Simulation summary

* Y3GeC (Cmcm, No. 63), (100) facet, d_slab = 7.4 Å: r2SCAN density of states within about 0.4 eV of the Fermi level 0.497 states/eV per atom
* RhRuCaC2 (I-4m2, No. 119), (100) facet, d_slab = 11.1 Å: r2SCAN+SOC density of states within about 0.2 eV of the Fermi level 0.310 states/eV per atom
* InPd12Sc3 (P4/mmm, No. 123): r2SCAN+SOC density of states within about 0.4 eV of the Fermi level 0.646 states/eV per atom
* TlHgCl (P4/nmm, No. 129), (100) facet, d_slab = 4.4 Å: HSE12 electron affinity 2.66 eV
* SnCdSeTe (R3m, No. 160): rev-vdW-DF2 (remark: without LO-TO splitting) highest zone-center phonon 169 cm⁻¹
* Bi2Pd (Fm-3m), (110) surface, 7.2 Å film: LDA (remark: doubtful: it includes the strain energy of another functional's geometry) surface energy 0.76 J/m²
* AuLa4Br5 (C2/m, No. 12), (010) facet, d_slab = 8.1 Å: HSE06 density of states within about 0.2 eV of the Fermi level 0.419 states/eV per atom
* rock-salt ZnO (Fm-3m), neutral O vacancy, 32-atom cell, Zn-rich: PET-OMat-S (machine-learned potential) formation energy 1.45 eV
* NaO2Cl (C2/c, No. 15): HSE12 calculated smallest direct gap 4.978 eV
* NbOBrI2 (C2, No. 5), neutral vacant iodine site (site 1 of 2), 30-site supercell: r2SCAN+D3(BJ) (remark: doubtful: differences from other cells or methods may come from unequal k-meshes, smearings or other settings) largest spin moment on one atom 0.213 μB
* Au3Ag4 (C2/m), (100) surface, 12.3 Å film: r2SCAN+rVV10 calculated band gap 0.00 eV
* Mo3Ta4 (R-3m, No. 166), neutral molybdenum-on-tantalum antisite defect (site 2 of 2), 28-atom host supercell, Mo-rich regime: PET-MAD-S 1.6 (machine-learned potential) formation energy 0.13 eV
* Zn3HgSe3Te (P3m1, No. 156), neutral vacant tellurium site, 32-atom supercell, elemental reference states: MACE-MPA-0 (machine-learned potential) formation energy 0.29 eV
* NbAgRb2S4 (Fddd, No. 70): r2SCAN volume 30.2 Å³ per atom; vs lab value: volume = 29.60 Å³/atom (diffraction)
* In3RhCa3Ge2 (P-62m, No. 189), (10-10) facet, d_slab = 19.0 Å: HSE06 calculated band gap 0.00 eV
* YSiO (R-3m, No. 166), (11-20) facet, d_slab = 3.8 Å: r2SCAN ionization energy 3.61 eV